Simulation summary

Boltzmann equation in r2SCAN predicts that rhombohedral Co4 Ga3 Ge1 [R3] (temperature: 300) (remark: without scattering by electrons or spins; metallic, and in good metals electrons carry most of the heat; the lattice part leaves out scattering by electrons, so may be too high) has a mean lattice thermal conductivity at 300 K by the Boltzmann equation in r2SCAN of 3.19 W/(m K), a lattice thermal conductivity in its worst direction at 300 K by the Boltzmann equation in r2SCAN of 3.10 W/(m K) and a ratio of the best direction's lattice thermal conductivity to the worst's at 300 K by the Boltzmann equation in r2SCAN of 1.08.
Experiment gives Ge1 In1 Te3 (R-3) a thermal conductivity of 0.75 W/(m K) (polycrystal, 95% dense, 295 K, laser flash). r2SCAN+rVV10 gives rhombohedral Ge1 In1 Te3 [R-3] (temperature: 300) a lattice thermal conductivity in r2SCAN with dispersion forces at 300 K in the best direction of 2.3 W/(m K), a mean lattice thermal conductivity with one isotope of each element at 300 K by the Boltzmann equation in r2SCAN of 1.79 W/(m K), a share of the heat-carrying phonons' scattering that is by four-phonon collisions at 300 K by the Boltzmann equation in r2SCAN of 6.4 %, a free path beyond which half of the heat is carried at 300 K by the Boltzmann equation in r2SCAN of 37.6 nm, a lattice thermal conductivity along a at 300 K by the Boltzmann equation in r2SCAN of 2.31 W/(m K) and a lattice thermal conductivity along b at 300 K by the Boltzmann equation in r2SCAN of 2.31 W/(m K).
Boltzmann equation in the hybrid HSE06 predicts that orthorhombic Mn1 O4 V1 [Imma] (temperature: 300) has a mean width of the phonons, as a share of their frequency, at 300 K by the Boltzmann equation in HSE06 of 2.80 % and a share of the lattice thermal conductivity that is tunnelling between modes at 300 K by the Boltzmann equation in HSE06 of 6.61 %.
r²SCAN predicts that Hf2TiO6 [Pbcn] has a change of the mean refractive index with pressure of 0.32 10⁻³ per GPa, a largest stress-optic coefficient of 10.4 per TPa, a largest acousto-optic figure of merit for longitudinal sound of 1.77 10⁻¹⁵ s³/kg and a largest Brillouin figure n⁷p²/ρv of 46.1 10⁻⁹ m² s/kg.
r2SCAN+U predicts that monoclinic Cd2 O8 Pd3 [C2/m] has a volume of 12.4 Å³ per atom.
Boltzmann equation in r2SCAN+rVV10 gives monoclinic Ag1 Cu1 Hg1 S4 Si1 [Pc] (temperature: 300) a mean lattice thermal conductivity at 300 K by the Boltzmann equation in r2SCAN of 0.60 W/(m K), a lattice thermal conductivity in r2SCAN with dispersion forces at 300 K in the worst direction of 0.57 W/(m K), a ratio of the lattice thermal conductivity in r2SCAN with dispersion forces at 300 K in the best direction to that in the worst of 1.13, a mean width of the phonons, as a share of their frequency, in r2SCAN with dispersion forces at 300 K of 5.0 % and a share of the lattice thermal conductivity that is tunnelling between modes at 300 K by the Boltzmann equation in r2SCAN of 22.50 %.
r²SCAN predicts that orthorhombic C1 N1 Ti4 [Imma] has a density of 4.69 g/cm³, an energy above competing phases of 37 meV/atom, a cohesive energy of 6.26 eV/atom and a states at Fermi level of 0.49 per eV per atom.
rev-vdW-DF2 predicts that Ge2Te3 [C2/m] has a volume of 34.3 Å³ per atom.
Boltzmann equation in r2SCAN+rVV10, with P's mass set to 121.8 predicts that Ba3(BO3)P [P63/mmc] (temperature: 300, mass of: P, mass: 121.8) has a mean lattice thermal conductivity at 300 K by the Boltzmann equation in r2SCAN, with one element's mass changed of 1.68 W/(m K), a lattice thermal conductivity in its best direction at 300 K by the Boltzmann equation in r2SCAN, with one element's mass changed of 1.82 W/(m K), a lattice thermal conductivity in its worst direction at 300 K by the Boltzmann equation in r2SCAN, with one element's mass changed of 1.41 W/(m K), a ratio of the best direction's lattice thermal conductivity to the worst's at 300 K by the Boltzmann equation in r2SCAN, with one element's mass changed of 1.28, a mean lattice thermal conductivity with one isotope of each element at 300 K by the Boltzmann equation in r2SCAN, with one element's mass changed of 1.76 W/(m K) and a mean width of the phonons, as a share of their frequency, at 300 K by the Boltzmann equation in r2SCAN, with one element's mass changed of 3.41 %.
Boltzmann equation in r2SCAN+rVV10, with Cd's mass set to 200.6 predicts that tetragonal Ag1 Al1 Cd2 Se4 [I-42m] (temperature: 300, mass of: Cd, mass: 200.6) has a share of the lattice thermal conductivity that is tunnelling between modes at 300 K by the Boltzmann equation in r2SCAN, with one element's mass changed of 6.00 %, a share of the heat-carrying phonons' scattering that is by four-phonon collisions at 300 K by the Boltzmann equation in r2SCAN, with one element's mass changed of 31.0 %, a free path beyond which half of the heat is carried at 300 K by the Boltzmann equation in r2SCAN, with one element's mass changed of 95.4 nm, a lattice thermal conductivity along a at 300 K by the Boltzmann equation in r2SCAN, with one element's mass changed of 1.53 W/(m K), a lattice thermal conductivity along b at 300 K by the Boltzmann equation in r2SCAN, with one element's mass changed of 1.53 W/(m K) and a lattice thermal conductivity along c at 300 K by the Boltzmann equation in r2SCAN, with one element's mass changed of 1.59 W/(m K).
r2SCAN+U+rVV10 predicts that orthoferrite TmFeO3 (remark: 4f levels left out) has a calculated least direct gap of 2.70 eV.
HSE06 gives orthorhombic Hg2 Te3 Zn1 [Imm2] (temperature: 300) a lattice thermal conductivity in its best direction at 300 K by the Boltzmann equation in HSE06 of 1.54 W/(m K), a mean lattice thermal conductivity with one isotope of each element at 300 K by the Boltzmann equation in HSE06 of 1.41 W/(m K), a share of the heat-carrying phonons' scattering that is by four-phonon collisions at 300 K by the Boltzmann equation in HSE06 of 27.9 %, a free path beyond which half of the heat is carried at 300 K by the Boltzmann equation in HSE06 of 78.7 nm, a lattice thermal conductivity along a at 300 K by the Boltzmann equation in HSE06 of 1.54 W/(m K) and a lattice thermal conductivity along b at 300 K by the Boltzmann equation in HSE06 of 1.33 W/(m K).